Computed values

Compound  Space group  System  Method  Remark  Atomic volume [Å^3/atom]  experiment
SiSnO4  Cmmm  -  rigid-ion Morse (force field)  -  10.1  -
marcasite-type ruthenium diantimonide  -  biaxial ε∥ = -2%, (001) plane  TPSS  -  20.8  unstrained RuSb2 (Pnnm): volume 21.05 Å³/atom (diffraction)
rock-salt barium selenide  -  under 1.5 GPa  PBE+D3(BJ)  -  34.5  BaSe (Fm-3m) at ambient pressure: volume 35.94 Å³/atom (diffraction)
Ir2ZnB2  No. 139  biaxial ε∥ = -1.2%, (001) plane  PET-OMAD-S+D3(BJ) (machine-learned potential)  -  10.6  unstrained Ir2ZnB2 (I4/mmm): volume 11.08 Å³/atom (diffraction)
Li2PbNBi  No. 99  -  MS2  -  18.8  -
hexagonal diamond (carbon)  -  under 4 GPa  PET-MAD-S 1.6+D3(BJ) (machine-learned potential)  -  5.6  C (P63/mmc) at ambient pressure: volume 5.56 Å³/atom (diffraction)
antifluorite Li2S  Fm-3m  -1% biaxial strain in the (001) plane  AM05  -  15.2  unstrained Li2S (Fm-3m): volume 15.62 Å³/atom (diffraction)
RbAlO2  Fd-3m  -1.6% biaxial strain in the (111) plane  PBEsol  -  16.1  unstrained RbAlO2 (Fd-3m): volume 15.47 Å³/atom (diffraction)
B2PN  P-4m2  -  RPBE  -  8.9  -
GeSnO3  Amm2  -  PBE  -  13.9  -
InGaScAlSe6  R3  -  PBEsol  -  22.6  -
CuCNS  P63mc  -  LDA  -  16.0  CuCNS (Pbca): volume 16.53 Å³/atom (diffraction)
K3CoF6 (potassium hexafluorocobaltate(III))  No. 225  -  PET-OMat-S (machine-learned potential)  -  16.7  -
HfV3Si4  No. 6  -  PBEsol  -  14.0  -
Cd4HgSe5  No. 186  -  r2SCAN  -  29.1  -
B6P (boron subphosphide)  No. 166  under 1.5 GPa  PBE  -  8.7  -
MgLiSn  No. 216  under uniaxial strain of +3% in the [111] direction  LDA  -  21.3  -
WMo3S6Se2  No. 8  under 1.5 GPa  GFN1-xTB (tight binding)  doubtful: it relaxed to a cell whose proportions differ from the given one's by over 8%  17.5  -
Al2TaPO8  No. 3  -  PET-OMAD-S (machine-learned potential)  -  9.0  -
Th2Pd  No. 140  -  PBEsol  -  25.5  volume 26.48 Å³/atom (diffraction)
Pt5Al3  No. 55  biaxial ε∥ = -2.4%, (001) plane  PET-OMat-S (machine-learned potential)  -  14.6  -
CuPt-type InGaP2  -  -  MACE-MPA-0 (machine-learned potential)  -  23.9  -
VW7N8  No. 156  under uniaxial strain of +0.75% in the [0001] direction  PBEsol  -  9.9  -
Ag2CoVF7  Imma  -  PBE+U  -  14.2  -
CoNi3Si8  No. 47  biaxial ε∥ = -1.5%, (001) plane  PBEsol  -  12.5  -
Ti4C3  R-3m  -3% biaxial strain in the (10-10) plane  PET-OMAD-S (machine-learned potential)  -  12.2  -
In2MnFeO6  No. 187  -  CHGNet 0.3.0 (machine-learned potential)  -  12.3  -
TaP (tantalum phosphide)  No. 109  under uniaxial strain of -3% in the [100] direction  PET-OMAD-S (machine-learned potential)  -  15.3  -
ZrSiO4 (zirconium silicate)  No. 65  -  MACE-MPA-0+D3(BJ) (machine-learned potential)  -  10.4  ZrSiO4 (I41/amd): volume 10.94 Å³/atom (diffraction)
Sr3P4  No. 43  under uniaxial strain of +3% in the [001] direction  PBEsol  -  25.6  unstrained Sr3P4 (Fdd2): volume 25.90 Å³/atom (diffraction)
hexagonal LiO  P63/mmc  +1% uniaxial strain along [11-20]  PBEsol  -  8.0  unstrained LiO (P63/mmc): volume 8.47 Å³/atom (diffraction)
LuTi5  No. 191  -  MACE-MPA-0 (machine-learned potential)  doubtful: it relaxed to a cell whose proportions differ from the given one's by over 8%  20.7  -